ordered In0.75Al0.25As0.5P0.5 (No. 42); r²SCAN0; computed smallest direct gap: 2.243 eV
NaLiZnSnSe4 (No. 7), in the NaLiZnGeSe4 lattice; HSE06 hybrid DFT; computed smallest direct gap: 2.575 eV
Cd2BaP2 (No. 139); HSE06 hybrid DFT; computed smallest direct gap: 0.973 eV [expt.: Cd2BaP2 (P-3m1): band gap 1.46 eV (powder, photoluminescence)]
InSc3O6 (No. 148); ωB97X; computed smallest direct gap: 10.86 eV
CdAlAsTe (No. 160); mBJ; computed smallest direct gap: 1.084 eV
Ga2Al2BN5 (No. 44); DFT (PBEsol); computed smallest direct gap: 3.021 eV
ordered Hf0.5Zr0.5O2 (No. 11); DFT (PBEsol); computed smallest direct gap: 4.510 eV
ordered In0.8Al0.2Sb (No. 160); HISS; computed smallest direct gap: 1.036 eV; hole mass (harmonic mean over directions): 0.121 m_e
ordered Sc0.25In0.25Al0.5N (No. 12); HSE06 hybrid DFT; computed smallest direct gap: 3.288 eV
CaSnSe2 (No. 166); evGW@r²SCAN; computed smallest direct gap: 1.598 eV
BeZnSnPbSb4 (I-4); HISS (remark: doubtful); computed smallest direct gap: 0.474 eV
ordered Mg0.5Zn0.5Se (No. 160), ε_biax = -3.6% in the (0001) plane, all other strains zero; evGW0@r²SCAN; computed smallest direct gap: 3.607 eV
CaPdBi2O6 (No. 146); HSE06 hybrid DFT; computed smallest direct gap: 2.523 eV
KNaSr2Br6 (R3); DD-PBE0+SOC; computed smallest direct gap: 7.219 eV
Cu2CaCl4 (No. 111); r²SCAN+D3(BJ); computed smallest direct gap: 2.093 eV
CaWSe4 (No. 88); HSE06 hybrid DFT; computed smallest direct gap: 1.161 eV